In experiments on CuSe (P63/mmc), the volume is 19.31 Å³/atom (diffraction).
Q: What does MACE-MPA-0 (machine-learned potential) give for orthorhombic CuSe?
A: The volume is 20.3 Å³ per atom.

Q: What does MACE-MPA-0+D3(BJ) (machine-learned potential) give for WMoSe2Te2 in P3m1, trigonal (under 0.5 GPa pressure)?
A: The volume is 22.1 Å³ per atom.